| Crystal | Space group | lab value | Theory | Volume [Å³ per atom] |
|---|---|---|---|---|
| GdO(OH) | Pmn21 | - | r2SCAN | 11.4 |
| NaGaO2 | I-42d | NaGaO2 (Pna21): volume 13.12 Å³/atom (diffraction) | r2SCAN | 12.8 |
| SrBrCl | Pnma | - | r2SCAN+rVV10 | 29.2 |
| LiCrMnGe | F-43m | - | r2SCAN | 13.7 |
| MnWCl5 | P2 | - | r2SCAN+U | 27.1 |
| NiCr2S4 | I41/amd | - | r2SCAN+rVV10 | 16.6 |
| Na9Sm6NbO16 | P2/m | - | r2SCAN | 14.1 |
| Sn2Mo3O8 | Cm | - | r2SCAN+rVV10 | 14.6 |